Computed values

At the HSE06 level, orthorhombic intermetallic Cs2AuBi [Cmcm] (+1.5% (001) biaxial strain) shows a calculated minimum direct energy gap of 1.281 eV, an E_strain of 1.384 meV/atom and an average in-plane normal stress (+ tensile, − compressive) of 0.317 GPa.
At the HSE06 level, monoclinic Mg3CdZn2S6 (magnesium cadmium zinc sulfide) [Cm] shows a calculated minimum direct energy gap of 3.541 eV.
At the LAK level, cubic NbO6Pb2Sc [Fm-3m] shows a calculated minimum direct energy gap of 3.147 eV. When NbO6Pb2Sc (alloy, Pm-3m) is measured, the band gap is 3.2 eV (optical absorption edge).
According to rVV10, triclinic C4H8N2O2Se [P-1] has a calculated minimum direct energy gap of 2.269 eV.
At the HSE06 level, rhombohedral NaCl3 (sodium chloride) [R-3m] (uniaxial [1-100] strain of -0.5%) shows a calculated minimum direct energy gap of 3.943 eV.
According to WC, cubic Ca6HfS8 (calcium hafnium sulfide) [Fm-3m] ([111] axis strained by +3%, remaining dimensions unchanged) has a calculated minimum direct energy gap of 2.145 eV.
According to vdW-DF3-opt1, orthorhombic CI2Se4 [Pna21] (under an applied pressure of 2 GPa) has a calculated minimum direct energy gap of 1.354 eV.
At the HSE06 level, trigonal Mg2BeCd3Te6 (magnesium beryllium cadmium telluride) [P3m1] (-1.5% (0001) biaxial strain) shows a calculated minimum direct energy gap of 1.938 eV, a hole effective mass m_h* harmonically averaged over directions of 0.345 m_0, an E_strain of 3.553 meV/atom and an average in-plane normal stress (+ tensile, − compressive) of -1.097 GPa.